First-principles data

As measured, AgBr (Fm-3m) has a volume of 24.04 Å³/atom (diffraction). At the revPBE level, B1 AgBr shows a cell volume per atom of 26.3 Å³/atom.
Measurements on Cu2CdSnSe4 (I-42m) find a band gap of 0.96 eV (tetragonal). According to HSE06 hybrid DFT, stannite Cu2CdSnSe4 in I-42m (on the r2SCAN structure) has a computed band-gap energy of 0.58 eV.